Simulation summary

Compound & Symmetry & Case & Theory & Remark & Result & experimental value \\
\hline
Bi2Br3Cl3 & P-31m & - & r2SCAN+rVV10 & - & calculated band gap 3.17 eV & - \\
Th2SbN2 & I4/mmm & - & r2SCAN meta-GGA & - & calculated band gap 0.00 eV & - \\
CdSbS3 & P-1 & - & HSE06 hybrid DFT & - & calculated band gap 1.62 eV & - \\
rhombohedral KScSe$_2$ & R$\bar{3}$m & - & r2SCAN+rVV10 & - & D$_{calc}$ 3.91 g/cm3; decomposition energy ΔE$_d$ (compound minus competing phases) -141 meV atom⁻¹; cohesive energy 4.53 eV per atom & - \\
orthorhombic TlPbI$_3$ & Cmcm & - & r2SCAN+rVV10 & - & electron band mass 0.37 m₀ & - \\
orthorhombic ScAlGe & Cmcm & - & r2SCAN meta-GGA & - & D$_{calc}$ 4.48 g/cm3; decomposition energy ΔE$_d$ (compound minus competing phases) -25 meV atom⁻¹; cohesive energy 4.47 eV per atom; DOS(E$_F$) 0.31 per eV per atom & - \\
orthorhombic Na$_4$In$_2$H & Cmmm & - & r2SCAN meta-GGA & - & average volume per atom 23.9 Å3/atom & - \\
rock-salt BaTe & Fm-3m & - & r2SCAN meta-GGA & - & average volume per atom 44.0 Å3/atom & volume 42.62 Å³/atom (diffraction) \\
orthorhombic RhO(OH) & Pmn2$_1$ & - & r2SCAN meta-GGA & without LO-TO splitting & highest phonon wavenumber at q = 0 (without LO–TO splitting) 1819 cm-1 & - \\
tetragonal Tl$_4$GeO$_4$ & P$\bar{4}$2$_1$c & - & r2SCAN meta-GGA & - & calculated band gap 1.95 eV & - \\
cubic CaCl$_2$ & Pa$\bar{3}$ & - & r2SCAN+rVV10 & - & frequency of the lowest-lying optical mode -8 cm-1 & - \\
orthorhombic Ca$_2$Si & Pnma & - & HSE06 hybrid DFT & - & net magnetization 0.00 Bohr magnetons per atom & - \\
LaCr2B6 & Immm & - & PBEsol, quasi-harmonic to first order & - & PBEsol coefficient of linear thermal expansion (CLTE) at room temperature, averaged over the three axes 5.8 10⁻⁶/K; mean linear CTE (300–1000 K, PBEsol) 7.8 10⁻⁶/K; thermodynamic Gruneisen parameter γ$_{th}$ from PBEsol at room temperature 1.37 & - \\
Ra2AgBi & Fm-3m & carriers: holes & full matrix elements in PBEsol, on HSE06's bands & - & hole mobility μ$_h$ (full matrix elements) 190 cm² V⁻¹ s⁻¹ & - \\
LaI2Br & Cmcm & - & r2SCAN+rVV10 & - & frequency of the lowest-lying optical mode 48 cm-1; phonon ω$_{max}$ 179 cm-1 & - \\
tetragonal SrPd$_2$Bi$_2$ & P4/nmm & - & DFT (PBE) & - & D$_{calc}$ 9.07 g/cm3; decomposition energy ΔE$_d$ (compound minus competing phases) 5 meV atom⁻¹; cohesive energy 3.41 eV per atom; DOS(E$_F$) 0.50 per eV per atom & - \\